Calculated properties

Crystal  Symmetry  System  Method  Remark  Result  experiment
HfMg4N4  P-1, triclinic  -  r2SCAN  -  density-of-states mass of the electrons 0.35 mₑ; density-of-states mass of the holes 4.12 mₑ; electrons' least distance to the next band, among the states near their edge 1.32 eV; electron mass in the lightest direction 0.29 mₑ; electron mass in the heaviest direction 0.49 mₑ; distance from the electrons' edge to the other spin's 0.00 eV  -
ScTe2Y  Pmma, orthorhombic  -  r2SCAN  -  spin polarisation of the current, negative for the minority spin 0.00 %; lowest plasma frequency of any direction 2.52 eV; highest plasma frequency of any direction 3.53 eV; resistivity times mean free path 22.5 10⁻¹⁶ Ω m²; resistivity times mean free path, along the best axis 15.0 10⁻¹⁶ Ω m²; resistivity times mean free path, along the worst axis 31.9 10⁻¹⁶ Ω m²  -
Cs4F2O  Cmmm, orthorhombic  -  r²SCAN+rVV10  -  net moment 0.00 μB per atom  -
rhombohedral GeSe  R3m  -  HSE06  -  complexity factor of the holes in HSE06 11.8; hole mass in HSE06, in the lightest direction 0.21 mₑ; hole mass in HSE06, in the heaviest direction 0.61 mₑ; least vertical distance from the holes' band to the next, near its edge, in HSE06 2.22 eV; assured complexity factor of the holes in HSE06 11.0; assured density-of-states mass of the holes in HSE06 1.25 mₑ  -
BePt2S3  I-4m2, tetragonal  -  r2SCAN  -  energy of formation -0.73 eV per atom  -
PtSnSb2  Immm  -  r²SCAN+rVV10  -  density 8.92 g/cm³; energy above competing phases 64 meV/atom; cohesive energy 4.13 eV/atom; states at Fermi level 0.32 per eV per atom  -
HfOSe  P2_13, cubic  -  r²SCAN+rVV10  -  energy of formation -2.66 eV per atom  -
Cl6MnNi2  P-3m1, trigonal  temperature: 300  Boltzmann equation in r²SCAN+U+rVV10  -  mean width of the phonons, as a share of their frequency, at 300 K by the Boltzmann equation in r2SCAN+U 2.00 %; share of the lattice thermal conductivity that is tunnelling between modes at 300 K by the Boltzmann equation in r2SCAN+U 3.00 %  -
Y4CoN5  Immm  -  r2SCAN  -  shear modulus 121 GPa; Young's modulus 297 GPa  -
ScFeCo2  Fm-3m  (110) surface  r2SCAN  -  surface energy 2.05 J/m²  -
MoS2Se2W  Pm, monoclinic  (10-2) surface  r²SCAN+rVV10  may be polar  surface energy 0.98 J/m²  -
Ag2GeTe4Zn  Pc, monoclinic  -  r²SCAN+rVV10  -  net moment 0.00 μB per atom  -
AgAuSe2  C2/m, monoclinic  -  r²SCAN+rVV10  -  energy of formation -0.03 eV per atom  -
BeFeO8Si2Zn2  R3, rhombohedral  -  r²SCAN+U  the magnetic order is undecided  largest atomic moment 3.37 μB; magnetisation 0.10 T; lead of parallel spins over the best other order 0.0 meV per magnetic atom  -
IrSiTa  Pnma, orthorhombic  -  r2SCAN  -  volume 14.7 Å³ per atom  volume 14.64 Å³/atom (diffraction)
NbPtGa  F-43m  -  r2SCAN  -  volume 18.2 Å³ per atom  -